Simulation summary

When HfGeO4 (I41/a) is measured, the volume is 10.34 Å³/atom (diffraction). Calculations on hafnium germanate (HfGeO<sub>4</sub>) (Cmmm) with TPSS yield a volume of 11.2 Å³ per atom.